Computed values

We ran HSEsol on niobium iron antimonide half-Heusler and found that its second-order elastic constant C33 is 390 GPa, its second-order elastic constant C44 is 77.2 GPa and its second-order elastic constant C66 is 77.2 GPa. In experiments on MnAs (P63/mmc), the ordered moment is 3.4 μB (NiAs type, for Mn) and the ordered moment is 0.23 μB (NiAs type, for As, induced, antiparallel to Mn moment, neutron diffraction). When α-manganese monoarsenide is calculated with AM05, the Mn spin magnetic moment ms is 2.32 μ_B and the As spin magnetic moment ms is 0.07 μ_B. We ran vdW-DF2 on pyrochlore yttrium dititanate in Fd-3m (remark: without LO-TO splitting) and found that its highest-frequency Γ mode without LO–TO splitting is 730 cm-1. Experiment gives ZrPt (Pm-3m) a volume of 18.13 Å³/atom (diffraction). When α-ZrPt is calculated with r2SCAN+D3, the volume per atom is 18.9 A^3/atom.